First-principles data

| Crystal | Space group | System | experiment | Functional | Calculated E$_{g}$^QP (G₀W₀) [eV] |
|---|---|---|---|---|---|
| HfSeS | No. 156 | - | - | G0W0 from r2SCAN | 1.82 |
| scheelite-type lead tungsten oxide | - | - | optical gap = 4.3 eV (exciton peak from polarized reflectivity) | G0W0 from r2SCAN | 4.96 |
| Sr$_{6}$CaHf(BO$_{3}$)$_{6}$ | No. 148 | - | - | G0W0 from r2SCAN | 7.69 |
| AlAs (aluminium arsenide) | - | - | band gap = 2.15 eV (300 K) | G0W0 from r2SCAN | 2.44 |
| HfTeSe$_{4}$ | No. 36 | - | - | G0W0 from r2SCAN | 0.79 |
| CdC$_{6}$O$_{4}$N$_{10}$H$_{8}$ | No. 15 | - | - | G0W0 from r2SCAN | 7.51 |
| Ga$_{3}$SiCN$_{3}$ | No. 31 | against: CdTe | - | G0W0 from r2SCAN | 3.76 |
| SiTeS | No. 14 | - | - | G0W0 from r2SCAN | 3.28 |
| CaTeO$_{3}$ (calcium tellurite) | No. 4 | - | - | G0W0 from r2SCAN | 5.55 |
| BaBe(AsO$_{4}$)F | No. 9 | - | - | G0W0 from r2SCAN | 8.06 |
| ZrSnO$_{4}$ | No. 13 | - | - | G0W0 from r2SCAN | 5.74 |
| Sr2Sc2O5 | C2/m | - | - | G0W0 from r2SCAN | 5.90 |
| TlF (thallium monofluoride) | No. 57 | - | - | G0W0 from r2SCAN | 4.62 |
| RbBi$_{5}$Nb$_{4}$O$_{18}$ | No. 8 | - | - | G0W0 from r2SCAN | 4.26 |
| HfGeTe$_{4}$ | No. 36 | - | band gap = 0.6 eV (UV-vis-NIR absorption) | G0W0 from r2SCAN | 0.68 |
| Bi$_{3}$SbO$_{7}$ | No. 2 | - | band gap = 2.71 eV (powder, UV-vis diffuse reflectance) | G0W0 from r2SCAN | 3.85 |